DFT results

Calculations on W$_2$ScSr$_2$N$_6$ in No. 139 with r2SCAN yield a G of 78 GPa and a Young's modulus of elasticity of 202 GPa.
Calculations on SrGeSF in No. 166 with r2SCAN yield a G of 28 GPa and a Young's modulus of elasticity of 72 GPa.
Calculations on GaSbO4 in P21212 with r2SCAN yield a G of 100 GPa and a Young's modulus of elasticity of 258 GPa.
In experiments on RuAl (Pm-3m), the shear modulus is 106 GPa (polycrystal, experimental column of Table 8) and the Young's modulus is 267 GPa. With r2SCAN, we obtain for B2 ruthenium monoaluminide a G of 116 GPa and a Young's modulus of elasticity of 297 GPa.
With r²SCAN+rVV10, we obtain for Ge9Se16F4 in I-4 a G of 11 GPa and a Young's modulus of elasticity of 27 GPa.
With r2SCAN, we obtain for K2TaWO6 in Fm-3m a G of 135 GPa and a Young's modulus of elasticity of 336 GPa.
Calculations on ZnZr$_6$N in No. 2 with r2SCAN yield a G of 49 GPa and a Young's modulus of elasticity of 128 GPa.
Calculations on Sn$_2$Ru$_8$Ta$_3$Ti$_3$ in No. 221 with r²SCAN+rVV10 yield a G of 80 GPa and a Young's modulus of elasticity of 216 GPa.
With r2SCAN, we obtain for Rh$_2$Nb$_3$B$_4$ in No. 71 a G of 152 GPa and a Young's modulus of elasticity of 384 GPa.
With r²SCAN+U, we obtain for Sc$_3$FeNiLi$_3$O$_8$ in No. 3 a G of 93 GPa and a Young's modulus of elasticity of 230 GPa.
With r2SCAN, we obtain for ZrYAsS in No. 129 a G of 53 GPa and a Young's modulus of elasticity of 137 GPa.
Calculations on Y$_7$Ir$_{16}$O$_{48}$B in No. 157 with r2SCAN yield a G of 54 GPa and a Young's modulus of elasticity of 143 GPa.
With r2SCAN, we obtain for ZnNdPO in No. 129 a G of 43 GPa and a Young's modulus of elasticity of 111 GPa.
Calculations on Re$_2$MoCa$_2$O$_{12}$ in No. 15 with r2SCAN yield a G of 25 GPa and a Young's modulus of elasticity of 63 GPa.
Calculations on ZrSiAs in No. 129 with r2SCAN yield a G of 80 GPa and a Young's modulus of elasticity of 199 GPa.
Calculations on SnLa$_2$O$_2$ in No. 139 with r2SCAN yield a G of 32 GPa and a Young's modulus of elasticity of 81 GPa.
Calculations on HoGaO3 in Ia-3 with r2SCAN yield a G of 79 GPa and a Young's modulus of elasticity of 205 GPa.
With r2SCAN, we obtain for Hf2Te in P4/nmm a G of 30 GPa and a Young's modulus of elasticity of 73 GPa.
With r²SCAN+rVV10, we obtain for SnAlNaP$_2$ in No. 62 a G of 25 GPa and a Young's modulus of elasticity of 64 GPa.
With r2SCAN, we obtain for Ga$_2$PtFe in No. 4 a G of 46 GPa and a Young's modulus of elasticity of 124 GPa.
With r2SCAN, we obtain for NiCo$_3$Hf$_2$ in No. 166 a G of 78 GPa and a Young's modulus of elasticity of 203 GPa.
With r2SCAN, we obtain for CaSb$_6$O$_{20}$P$_4$ in No. 2 a G of 28 GPa and a Young's modulus of elasticity of 69 GPa.
With r²SCAN+rVV10, we obtain for In$_3$Y$_9$N$_2$ in No. 164 a G of 45 GPa and a Young's modulus of elasticity of 113 GPa.
With r2SCAN, we obtain for CaMgBe4N4 in P-3m1 a G of 163 GPa and a Young's modulus of elasticity of 376 GPa.
Calculations on Ti$_2$Ge in No. 62 with r2SCAN yield a G of 73 GPa and a Young's modulus of elasticity of 184 GPa.
Calculations on ordered Cd$_{0.75}$Zn$_{0.25}$O in No. 31 with r²SCAN+rVV10 yield a G of 44 GPa and a Young's modulus of elasticity of 120 GPa.
With r²SCAN+rVV10, we obtain for K2GeF6 in P-3m1 a G of 20 GPa and a Young's modulus of elasticity of 52 GPa.
With r²SCAN+rVV10, we obtain for ZnLiAsS$_4$ in No. 82 a G of 15 GPa and a Young's modulus of elasticity of 40 GPa.
Calculations on NaO3 in Pcca with r²SCAN+rVV10 yield a G of 11 GPa and a Young's modulus of elasticity of 29 GPa.
Calculations on ordered In$_{0.5}$Ga$_{1.5}$S$_3$ in No. 7 with r²SCAN+rVV10 yield a G of 23 GPa and a Young's modulus of elasticity of 57 GPa.
Calculations on AgBO2 in P21/c with r2SCAN yield a G of 14 GPa and a Young's modulus of elasticity of 36 GPa.
Calculations on Ga$_2$ZnPt$_2$K in No. 129 with r²SCAN+rVV10 yield a G of 16 GPa and a Young's modulus of elasticity of 43 GPa.